Computed values

ordered Ta0.6Nb0.4C [Cm, No. 8], +1.5% uniaxial strain along [001], other dimensions held; optB88-vdW; DOS within ~0.2 eV of EF 0.813 states/eV per atom
Lu2YAl3O9 [Cmmm, No. 65]; HSE06@PBE; theoretical band gap Eg 4.80 eV
Cs2Au2Br5F [Fmm2, No. 42]; PBE+D3; electron band mass 0.27 m0
BiSbSeTe2 [C2/m, No. 12]; PBE+D3(BJ); shortest Te–neighbor distance in the first coordination shell 2.966 Å; longest Te–X distance (X = first-shell neighbor) 3.065 Å
LaCuOS [P4/nmm], +1.5% biaxial strain in the (110) plane; PBE (remark: without LO-TO splitting); highest-frequency Γ mode without LO–TO splitting 456 cm-1
WSeTe [Pm, No. 6], +2% biaxial strain in the (001) plane, other dimensions held; r2SCAN; DOS within ~0.4 eV of EF 0.264 states/eV per atom
Sr2HfTiO6 [Amm2, No. 38]; MACE-MPA-0 (machine-learned potential); incompressibility 134 GPa
beta′-AgZn [Pm-3m, No. 221], -2.25% biaxial strain in the (001) plane; r2SCAN; DOS within ~0.2 eV of EF 0.234 states/eV per atom; Fermi velocity averaged over the Fermi surface 15.31 10⁵ m/s; average in-plane stress (σxx + σyy)/2 (tensile > 0) -0.850 GPa
wurtzite HgSe; rSCAN (remark: doubtful: it includes the strain energy of another functional's geometry); formation enthalpy -0.29 eV atom⁻¹; vs experiment: HgSe (F-43m): formation enthalpy -46 kJ/mol (298 K, thermochemical tables)
4H-SiC, -3% biaxial strain in the (0001) plane; GW (G0W0 from PBEsol); theoretical band gap Eg 2.81 eV; vs experiment: unstrained SiC (4H, P63mc): band gap 3.23 eV (300 K)
B2NP [R3m, No. 160]; PBEsol; cell volume per atom 8.7 Å^3/atom
cubic AlP, -1% biaxial strain in the (110) plane; HSE06@PBE; theoretical minimum direct band gap 4.026 eV; vs experiment: unstrained AlP (zincblende, F-43m): smallest direct gap 3.62 eV (300 K, excitonic gap, photoluminescence)
Hf3S5Te, freestanding sheet; PBE; lowest zone-centre optic mode frequency (negative when imaginary) 52.17 cm-1
ordered Sn0.3Ge0.4Si0.3 [Cm, No. 8], +2% biaxial strain in the (11-20) plane; GFN1-xTB (tight binding); cell volume per atom 26.2 Å^3/atom
Pd3Ru2PtSi3 [Amm2, No. 38], -1% biaxial strain in the (001) plane; LAK; DOS within ~0.2 eV of EF 0.505 states/eV per atom
YIn2GaO6 [R3, No. 146], +2% uniaxial strain along [1-100], other dimensions held; r2SCAN; theoretical minimum direct band gap 2.597 eV
ordered PdSn0.75Si0.25 [R3, No. 146]; PBE; DOS within ~0.2 eV of EF 0.428 states/eV per atom
Re3Mn3In2C2 [P4mm, No. 99], +0.5% biaxial strain in the (110) plane; PBEsol (remark: not the ground state); cell volume per atom 13.1 Å^3/atom
ordered Ge1.5Si1.5N4 [P-6, No. 174], -1.5% biaxial strain in the (0001) plane; PBEsol; electron band mass 0.38 m0
w-BN [P63mc, No. 186], +1% biaxial strain in the (0001) plane; PBE+D3(BJ); theoretical band gap Eg 5.31 eV; vs experiment: unstrained BN (hexagonal, P63/mmc): band gap 6.4 eV (approximate)
CuGaSn2O6 [R3, No. 146]; LDA (remark: doubtful); DOS within ~0.2 eV of EF 0.185 states/eV per atom
ordered TiGa0.5Al0.5 [Cmmm, No. 65], +1.5% biaxial strain in the (100) plane; PET-OMat-S (machine-learned potential); cell volume per atom 16.3 Å^3/atom
ZnNi2O4 [Fd-3m, No. 227], +1.2% biaxial strain in the (111) plane; PBE; DOS within ~0.4 eV of EF 0.517 states/eV per atom; maximum spin magnetic moment on a single atom 0.888 μ_B; E_strain 2.387 meV per atom; average in-plane stress (σxx + σyy)/2 (tensile > 0) 3.378 GPa
TiScAl2O6 [R3, No. 146]; SevenNet-0 (machine-learned potential); cell volume per atom 10.0 Å^3/atom
CdSnO3 [R32, No. 155]; vdW-DF-cx (remark: doubtful); directional harmonic mean hole mass ⟨1/mh*⟩⁻¹ 1.686 m0
VSiC2 [P3m1, No. 156]; PBE; cell volume per atom 11.0 Å^3/atom
HFeO2 [C2/c]; PW91; total magnetic moment per atom 0.00 Bohr magnetons per atom
Pb2HfRuO6 [P4/mmm, No. 123]; HSEsol (remark: doubtful); total magnetic moment per atom 0.21 Bohr magnetons per atom
Mg2Cu3O5 [Imm2, No. 44]; MACE-MPA-0 (machine-learned potential); VRH shear modulus G 33.23 GPa; Young's modulus (Voigt–Reuss–Hill average) 90.97 GPa; Poisson's ratio (Hill) 0.369; longitudinal wave speed cL in a polycrystal 5.706 km/s; transverse sound velocity vt of the polycrystalline aggregate 2.603 km/s; Debye temperature from elastic constants 395.1 K
CoTiO3 [R-3, No. 148], +3% biaxial strain in the (10-10) plane; PBE; c-axis lattice parameter 14.42 Å; calculated density 4.805 g/cm3; mean NN distance 1.916 Å; shortest Ti–neighbor distance in the first coordination shell 1.868 Å; longest Ti–X distance (X = first-shell neighbor) 2.165 Å; out-of-plane strain ε⊥ for the (10-10) orientation -2.643 %; vs experiment: unstrained CoTiO3 (ilmenite type, R-3): density 4.986 g/cm³ (298 K, X-ray diffraction); unstrained CoTiO3 (ilmenite, R-3): a = 5.065, c = 13.92 Å
AlTaO4 [C2/m], -2% biaxial strain in the (001) plane; PBE; electron band mass 1.10 m0
Au4PbSiP4 [Amm2, No. 38]; PBE; calculated density 9.066 g/cm3; mean NN distance 2.383 Å; a 10.99 Å; b 3.268 Å; c-axis lattice parameter 11.70 Å; first-shell ⟨d⟩ at the Si site 2.484 Å